Ni7(PO4)6 (#2) was studied in r2SCAN+U (remark: the magnetic order is undecided), where its maximum on-site magnetic moment equals 1.69 μB, its magnetisation μ0M equals 0.30 T, its Fermi-level spin polarization magnitude equals 100 % and its ferromagnetic stabilization energy relative to the lowest competing magnetic order equals 2 meV per magnetic atom.
V5Mn4Os (#123) was studied in r2SCAN, where its shear modulus G equals 92 GPa and its modulus of elasticity equals 216 GPa.
Within r2SCAN, cobalt disilicide (#140) is found to have a net spin moment of 0.0 μ_B/atom.
Gd2Co2Cu (Immm) was studied in r2SCAN, where its mass per unit volume equals 8.97 g/cc, its energy above the convex hull of competing phases equals 55 meV per atom, its cohesion energy equals 4.35 eV per atom and its DOS at the Fermi level equals 0.61 per eV per atom.
When Mg2Ge (Fm-3m) is measured, the density is 3.09 g/cm³ (298 K). antifluorite dimagnesium germanide was studied in r2SCAN, where its mass per unit volume equals 3.12 g/cc, its energy above the convex hull of competing phases equals -101 meV per atom and its cohesion energy equals 2.79 eV per atom.
Within r2SCAN+rVV10, ZrSnF6 (#13) is found to have a shear modulus G of 27 GPa and a modulus of elasticity of 69 GPa.
Ga8O5(BO4)(BO3)3 (#8) was studied in r2SCAN, where its incompressibility equals 145 GPa.
Within r2SCAN, the (201) surface of SrPd2In (#62) is found to have a work function Φ of 3.1 eV.
Li4TiO4 (Cmcm) was studied in r2SCAN, where its mass per unit volume equals 2.60 g/cc, its energy above the convex hull of competing phases equals -5 meV per atom and its cohesion energy equals 5.06 eV per atom.
Sm2FeGe4 (Amm2) was studied in PBEsol, where its mass per unit volume equals 7.92 g/cc, its energy above the convex hull of competing phases equals 17 meV per atom and its DOS at the Fermi level equals 0.64 per eV per atom.
spinel zinc indate was studied in the RPA on the bulk modulus (on r2SCAN's orbitals), where its bulk modulus K calculated within the RPA equals 158 GPa.
Within r2SCAN+rVV10, La3SnSi (#63) is found to have a net spin moment of 0.0 μ_B/atom.
Within r2SCAN, YAu2 (#139) is found to have a net spin moment of 0.0 μ_B/atom.
Ag2ZnGeTe4 (I-4) was studied in r2SCAN, where its formation energy from the elements equals -0.2 eV per atom.
Measurements on Ta5B6 (Cmmm) find a volume of 10.61 Å³/atom (diffraction). Within the RPA on the volume (on r2SCAN's orbitals), Ta5B6 (#65) is found to have a volume in the random-phase approximation of 10.60 Å³ per atom.
In experiments on LiF (Fm-3m), the bulk modulus is 64.3 GPa (B1 (rock salt), ultrasonic measurement). Within r2SCAN, LiF (Fm-3m) is found to have an incompressibility of 78 GPa.
The (100) surface of Ba2Ir3O8 (C2/m) was studied in r2SCAN, where its surface energy γ equals 0.7 J m-2.
Within r2SCAN, the (0001) surface of Hf2Mn3Ge (#194) is found to have a work function Φ of 3.8 eV.
B20-type manganese monogermanide was studied in r2SCAN, where its V/N equals 14 Å³ per atom.
Y2TiWO8 (#82) was studied in G0W0@r2SCAN, before the exciton, where its calculated G0W0 band gap without excitonic effects equals 5.03 eV.
Ca2TiSnGe2O10 (#2) was studied in HSE06, where its calculated minimum direct energy gap equals 5.06 eV.
The (001) surface of CoTi2S4 (#12) was studied in r2SCAN, where its surface energy γ equals 0.4 J m-2.
The (121) surface of AgCuZnGeTe4 (#82) was studied in r2SCAN, where its surface energy γ equals 0.3 J m-2.
Within r2SCAN+U+rVV10, Cu2FeO4 (#74) is found to have a maximum on-site magnetic moment of 3.98 μB, a magnetisation μ0M of 0.00 T and a ferromagnetic stabilization energy relative to the lowest competing magnetic order of -36 meV per magnetic atom.